| formula | space group | system | theory | result | measured |
|---|---|---|---|---|---|
| Be4SO3 | Amm2 | +2% biaxial strain in the (001) plane | HSE06 hybrid DFT | theoretical smallest direct gap 4.320 eV | - |
| CsCdInBr₂Cl₄ | No. 5 | on the lattice of CsZnInBr2Cl4 | r2SCAN meta-GGA | mean distance to the nearest neighbour 2.655 Å; mean distance from the Cd site to its 6 nearest neighbours 2.656 Å | - |
| HfNb₅ | No. 12 | - | DFT (PBEsol) | lowest optical phonon at the zone centre (negative if imaginary) 95.31 cm⁻¹ | - |
| K₂Na₂ZrS₃Se | No. 8 | - | DD-r2SCANH | theoretical smallest direct gap 5.552 eV | - |
| Ti6Mn4CoPd | I4/mmm | - | DFT (PBEsol) | formation energy -0.40 eV per atom | - |
| BaF2 | P63/mmc | - | PET-MAD-S 1.6 (machine-learned potential) | energy relative to the fluorite structure 91.85 meV/atom | - |
| MgHgSn₂P₄ | No. 82 | +0.8% uniaxial strain along [001] | r2SCAN meta-GGA | energy relative to the unstrained cell 0.264 meV/atom; uniaxial stress, positive in tension 0.423 GPa | - |
| GeS₂ | No. 58 | - | r2SCAN meta-GGA | volume 22.2 Å³ per atom | GeS2 (I-42d): volume = 22.88 Å³/atom (diffraction) |